Calculated properties

2H delafossite CuGaO2
functional: GW (G0W0 from PBEsol)
calculated minimum direct energy gap: 3.025 eV
experimental value: CuGaO2 (Pna21): band gap 1.47 eV (powder, diffuse reflectance absorption edge)